Li₆YLuSb₄ in C2/m, monoclinic; HSE06; formation enthalpy: -0.95 eV atom⁻¹
Ti₃S₃Se₂Te in R3, rhombohedral, at p = 1.5 GPa; HSE06+D3(BJ); calculated VBM–CBM gap: 0.00 eV
KNaTeBr2Cl4 in C2; r2SCAN+D3(BJ)-ATM; volume: 31.9 Å³ per atom
LaMo₂Si₂C in P4/mmm, tetragonal, ε_[110] = +0.8%, uniaxial; vdW-DF3-opt2; average DOS within approximately ±0.2 eV of the Fermi level: 0.490 states/eV per atom; strain-induced change in total energy: 0.761 meV per atom; uniaxial stress (+ tensile, − compressive): 1.926 GPa
TiSn₂Se₆ in C2/m, monoclinic; OFR2; average DOS within approximately ±0.2 eV of the Fermi level: 0.165 states/eV per atom
ScI₃ in R3̄, rhombohedral, biaxial ε∥ = -3%, (0001) plane; r2SCAN+D3(BJ) (remark: without LO-TO splitting); top zone-centre optical mode: 269 cm^-1
ordered In₀.₅Ga₀.₅S₀.₅Se₀.₅ in P3m1, trigonal, +1.5% equibiaxial strain in (0001), other strain components zero; rev-vdW-DF2; strain-induced change in total energy: 2.837 meV per atom; direction-averaged in-plane stress σip (positive for tension): 1.341 GPa
MgCuInTe3 in Cm; PBEsol; bulk modulus K: 45 GPa
Cu₂GeS₃ in Imm2, orthorhombic; HSE06 (remark: doubtful); calculated VBM–CBM gap: 0.75 eV; vs observed: Cu2GeS3 (Cc): band gap 1.59 eV (exciton photoluminescence)
MnFeO₂ in P4/mmm, tetragonal; rVV10; formation enthalpy: -1.09 eV atom⁻¹
Ge2Si in I-4m2, +1.5% shear strain between [001] and [110]; HSE06; calculated VBM–CBM gap: 1.00 eV
CdAl₂GeSbAs₃ in Cm, monoclinic; PET-OMat-S (machine-learned potential); volume: 26.4 Å³ per atom
ordered Rb₀.₅K₀.₅Br in R3̄m, rhombohedral; r2SCAN; volume: 38.7 Å³ per atom
2H-NbSe₂; mBEEF; average DOS within approximately ±0.2 eV of the Fermi level: 0.919 states/eV per atom
AgNi₂VS₄ in P4̄2m, tetragonal, ε_[110] = -1.2%, uniaxial; MACE-MPA-0 (machine-learned potential) (remark: without LO-TO splitting); top zone-centre optical mode: 368 cm^-1
ceria (CeO₂) in Fm3̄m, cubic, +2% equibiaxial strain in (001), other strain components zero; LAK; calculated smallest direct gap: 2.066 eV; vs observed: unstrained CeO2 (fluorite, Fm-3m): smallest direct gap 3.37 eV (powder, diffuse reflectance)
H₃SBr in R3m, rhombohedral, ε_[11̄00] = +1.5%, uniaxial; PET-OMat-S+D3(BJ) (machine-learned potential) (remark: without LO-TO splitting); top zone-centre optical mode: 2099 cm^-1
La₃AlO in Pm3̄m, cubic, shear strain of +2.25% between the [110] and [001] directions; PET-MAD-S 1.6 (machine-learned potential) (remark: without LO-TO splitting); top zone-centre optical mode: 324 cm^-1
CaLaNi in Cmcm, orthorhombic; HSE06 (remark: without LO-TO splitting); top zone-centre optical mode: 161 cm^-1
SrMg2P2 in P-3m1; PET-OMAD-S+D3(BJ) (machine-learned potential); volume: 21.8 Å³ per atom
Y₁₀ZnIn in I4/mmm, tetragonal; SevenNet-0 (machine-learned potential); Hill shear modulus: 5.54 GPa; Young's modulus (Voigt–Reuss–Hill average): 15.96 GPa; highest zone-center phonon frequency of the computed cell: 118.7 cm^-1; excess enthalpy over a mechanical mixture of P4/mmm Y₅Zn and P4/mmm Y₅In: 3.733 meV per atom; Poisson's ratio (Voigt–Reuss–Hill average): 0.440; longitudinal wave velocity of the polycrystalline aggregate: 3.250 km/s
CsK₂Al₃Bi₃H₃ in R3, rhombohedral; WC; excess enthalpy over a mechanical mixture of P3m1 CsAlBiH and P3m1 KAlBiH: 2.617 meV per atom
15R-SiC; r2SCAN; lowest zone-center optical phonon frequency (negative if imaginary): 170.5 cm^-1; one-third of the trace of the high-frequency dielectric tensor: 6.612; directionally averaged long-wavelength refractive index: 2.571; Δn (ne − no): 0.043; vs observed: electronic permittivity 6.52 (15R, in the basal plane, 300 K), refractive index 2.65 (15R, in the basal plane); SiC (15-layer polytype, R3m): size of the birefringence 0.0474 (doped, at 584 nm, interference fringes in a prism)
LiCuS in Cmcm; r2SCAN+D3(BJ); volume: 14.2 Å³ per atom
ordered CdSe₀.₂₅Te₀.₇₅ in I4̄2m, tetragonal; PBEsol; volume: 32.6 Å³ per atom
BaAu₂Bi₂ in P2₁/m, monoclinic; optB86b-vdW (remark: doubtful: it includes the strain energy of another functional's geometry); formation enthalpy: -0.53 eV atom⁻¹
SrCa₂As₂ in P3̄m1, trigonal, biaxial ε∥ = +2.4%, (0001) plane; mBEEF; volume: 32.0 Å³ per atom
ordered Sn₀.₄Ge₀.₆S₀.₄Se₀.₆ in R3m, rhombohedral, at p = 2 GPa; PET-MAD-S 1.6 (machine-learned potential); volume: 23.1 Å³ per atom
Ga₃BiSeTe₅ in Cm, monoclinic; r2SCAN+rVV10; volume: 30.9 Å³ per atom
Ti2V2C3N in Cmmm; PET-MAD-S 1.6 (machine-learned potential); Hill shear modulus: 166.4 GPa; Young's modulus (Voigt–Reuss–Hill average): 402.5 GPa; Poisson's ratio (Voigt–Reuss–Hill average): 0.209; longitudinal wave velocity of the polycrystalline aggregate: 9.162 km/s; polycrystalline transverse sound velocity: 5.558 km/s; Debye temperature from elastic wave velocities: 862.1 K; vs observed: Ti2V2C3N (alloy, Fm-3m): Young's modulus 450 GPa (sound velocity), Poisson's ratio 0.2 (sound velocity)
AlBN2 in R3m, at 10 GPa; DD-RSH-CAM; calculated smallest direct gap: 6.125 eV
ordered Mg₀.₅Hg₀.₅Si₀.₅Ge₀.₅As₂ in I4̄, tetragonal; PET-OMat-S (machine-learned potential); formation enthalpy: -0.13 eV atom⁻¹